DFT results

ordered In0.25Ga0.75N (space group Pm-3m) by WC => calculated band gap 0.0 eV; vs observed: In0.25Ga0.75N (alloy, P63mc): band gap 2.55 eV (film, 105 nm, 295 K, optical transmission)
Ti2ZrBa3O9 (space group P4/mmm) by r2SCAN meta-GGA (remark: doubtful) => hole mass (harmonic mean over directions) 1.314 m_e
Zn2HfBa (space group P4/mmm), -2% uniaxial strain parallel to [110] by DFT-LDA => density of states within about 0.2 eV of the Fermi level 0.620 states/eV per atom, mean Fermi velocity 4.126 10⁵ m/s
B2NP (space group P-6m2) by GLLB-SC (remark: doubtful) => hole mass (harmonic mean over directions) 0.103 m_e
Hf2PbBaO6 (space group P4/mmm) by TPSS => calculated smallest direct gap 3.714 eV
MgZn3S2Se2 (space group P3m1) by PBE0 => calculated band gap 3.3 eV
W (space group Im-3m), -3% isotropic strain within the (001) plane by EAM (force field) => volume 15 Å³ per atom; vs observed: unstrained W (Im-3m): volume 15.85 Å³/atom (diffraction)
spinel VMg2O4, AFM, alternating (001) planes by DFT-LDA => largest spin moment on one atom 0.890 μB, energy relative to the ferromagnetic start 18.78 meV per V atom